Calculated properties

HSE06 predicts that CaO3 in P-42_1m, no. 113 has a computed lowest direct bandgap of 4.84 eV.
r²SCAN+rVV10 gives Mg2SbCl in I-42d an atomic volume of 29.3 Å³ per atom.
r²SCAN gives the (210) surface plane of MnPtSi in Pnma, no. 62 a surface formation energy of 1.35 J/m2.
r²SCAN predicts that Ni45Ag14Ge16 in P-3, no. 147 (remark: the magnetic order is undecided) has a largest atomic magnetic moment of 0.06 μB, a magnetization of 0.02 T and an unsigned degree of spin polarisation at EF of 29 %.
the RPA on parting layers (on PBEsol's orbitals, with r²SCAN+D4's spacing and relaxation) predicts that CdP2O6N2H6 in P-3, no. 147 has an exfoliation energy in the random phase approximation of 95.8 meV/Å².
r²SCAN+rVV10 gives AgHg2 in P6_3/mmc, no. 194 an enthalpy of formation of 0.04 eV atom⁻¹.
r²SCAN predicts that SnGeO4 in I4_1md, no. 109 has a shear modulus of elasticity of 107 GPa and a Young modulus of 277 GPa.
the study of doping limits (r²SCAN+rVV10, against HSE06's band edges) predicts that Y6PtCl10 in P-1 has a p-type Fermi-level pinning energy above the valence-band maximum of -0.74 eV.
HSE06+D3 predicts that NiMo17S36 in Amm2, no. 38 (remark: the magnetic order is undecided) has a largest atomic magnetic moment of 1.41 μB and a magnetization of 0.05 T.
r²SCAN+rVV10 predicts that AgIn3As2S2 in P-4m2, no. 115 has a magnetization M of 0.00 Bohr magnetons per atom.
r²SCAN gives the (11-1) surface plane of Zr6RuO in P-1, no. 2 an electron work function of 4.01 eV.
r²SCAN+U gives a neutral O vacancy in Sr13Nd3Al8Ta8O48 in F-43m (O-rich) a formation energy of 6.23 eV.
optB86b-vdW gives MoPoTe in P6_3mc, no. 186 a magnetization M of 0.00 Bohr magnetons per atom.
r²SCAN+U predicts that the (112) surface plane of CsRb2MoO5 in I4/mcm, no. 140 (on: anion) has a H adsorption energy at an anion site of -2.71 eV.
r²SCAN predicts that K2SnO2 in P2_12_12_1, no. 19 has an incompressibility of 25 GPa.
DD-r²SCANH with spin-orbit coupling predicts that rutile GeO2 in P42/mnm has a computed band gap of 4.97 eV. When GeO2 (P42/mnm) is measured, the band gap is 4.68 eV (rutile, 10 K, optical absorption).
HSE06 gives TlSr5Zn12O18 in Pm, no. 6 a computed band gap of 2.34 eV.
r²SCANh gives Ga20Sn5O39Te in Cm, no. 8 a magnetization M of 0.00 Bohr magnetons per atom.
GGA-PBEsol predicts that the (112) surface plane of ZrGaAl2 in P4/mmm, no. 123 has a surface formation energy of 1.32 J/m2.
r²SCAN gives La3Cu3P4 in R-3m, no. 166 a calculated density of 5.90 g/cm³, an energy above the lowest-energy combination of other phases of 37 meV/atom, a cohesive energy of the solid of 4.82 eV atom⁻¹ and a total density of states (TDOS) at EF of 0.07 per eV per atom.
r²SCAN gives Ba2La2FeCrTi2O12 in Pm (remark: the magnetic order is undecided) a largest atomic magnetic moment of 3.89 μB, a magnetization of 0.09 T and an energy change from FM to the most stable non-FM ordering of -21 meV per magnetic atom.
HSE06, on the structure from r²SCAN, of the electrons alone, at long wavelengths predicts that GdBO3 (gadolinium borate) in Pnma, no. 62 has a linear birefringence of 0.080 and a refractive index of 1.859. Measurements on GdBO3 (phase not stated) find a refractive index of 1.822 (at 589 nm, middle principal value).
r²SCAN+rVV10 gives the (011) surface plane of KBaRh3PtBi4 in P-1, no. 2 an electron work function of 3.91 eV.
r²SCAN predicts that Na8Mg9Al6SiP16 in P1 has an enthalpy of formation of -0.76 eV atom⁻¹.